Computed values

Calculations on WLa2N2 (P4/nmm) with r2SCAN meta-GGA yield a calculated energy band gap of 0.00 eV. With HSE06 hybrid DFT, we obtain for YCaCs2Br6 (P-6m2) a calculated direct gap E_g^dir of 1.11 eV. Calculations on Tm3Co4Ni3B2 (R3m) with DFT (PBE) yield a V/N of 12.8 Å³/atom. Calculations on Be2HgTl2F8 (P-3) (spin-restricted) with r2SCAN+rVV10 yield a ΔE_f of -2.58 eV/atom. With HSEsol, we obtain for HgBrF (Pnma) a calculated direct gap E_g^dir of 3.41 eV, a ρ of 6.69 g/cm^3 and an E_hull (compound itself excluded from the hull) of 8 meV/atom. In the lab, NaTaCl6 (P21/c) shows a volume of 26.33 Å³/atom (diffraction). Calculations on NaTaCl6 (R-3) with DFT (PBE) yield a V/N of 29.2 Å³/atom. Calculations on Ir3YB2 (P6/mmm) with r2SCAN meta-GGA yield a ρ of 14.23 g/cm^3, an E_coh of 7.07 eV/atom and an electronic DOS g(E_F) of 0.28 per eV per atom. Calculations on Pb2SrTeO6 (R-3) with r2SCAN with spin-orbit coupling yield a valence-band-edge spin splitting calculated with r²SCAN of 0.000 meV, a r2SCAN-calculated Rashba SOC parameter α of the VB edge of 0.00 eV Å, a CB-edge spin splitting Δ_c from r2SCAN of 0.000 meV, a CBM Rashba splitting parameter calculated with r²SCAN of 0.00 eV Å and a valley splitting at the valence band maximum (r2SCAN) of 0.000 meV. Calculations on Pb6Cs (Fm-3) with DFT (PBE) yield a net magnetization of 0.00 μB per atom. With r2SCAN meta-GGA, we obtain for TiZrS2 (P-6m2) a bulk modulus of 146 GPa. With r2SCAN+rVV10, we obtain for CoBiS3 (Pnma) (remark: the crystal is unstable) a −ΔE_rxn for O2 uptake of 4.47 eV per molecule. With r2SCAN meta-GGA, we obtain for FeBaLiTe3 (Cmcm) a ΔE_f of -1.00 eV/atom. Calculations on OsAlO4 (P2/c) with r2SCAN meta-GGA yield a V/N of 9.7 Å³/atom. With r2SCAN meta-GGA, we obtain for InGd3N (Pm-3m) a net magnetization of 4.38 μB per atom. With r2SCAN+rVV10, we obtain for zinc-blende InAs (F-43m) a net magnetization of 0.00 μB per atom. With r2SCAN meta-GGA, we obtain for Rh3Fe3Si2 (P-4m2) a net magnetization of 1.32 μB per atom.